Simulation summary

- CdFeSi2O6 (C2/c): r2SCAN meta-GGA largest spin moment on one atom 3.680 μB
- AsI3 (R-3): r²SCAN+D3(BJ) calculated smallest direct gap 2.433 eV
- monoclinic Ag3CoNi2 (Cm): r2SCAN meta-GGA magnetic moment 0.47 μB per atom
- hexagonal NTa (P-6m2), at the lattice parameters of WN: LDA (VWN)+SOC density of states within about 0.2 eV of the Fermi level 0.026 states/eV per atom
- Cl6CoCr, ultrathin sheet, +4% uniaxial strain along the shortest lattice vector: DFT-LDA calculated band gap 0.84 eV
- Mn3O4 (I41/amd): MACE-MPA-0 (machine-learned potential) (remark: not the ground state) volume 12.0 Å³ per atom; vs measured: volume 11.21 Å³/atom (diffraction)
- orthorhombic BeO2Zn (Pmn21): DFT (PBE) calculated band gap 2.28 eV
- Ag2GeO2 (C2/c), +1% uniaxial strain along [001]: MACE-MPA-0 (machine-learned potential) energy relative to the unstrained cell 0.483 meV/atom, uniaxial stress, positive in tension 0.934 GPa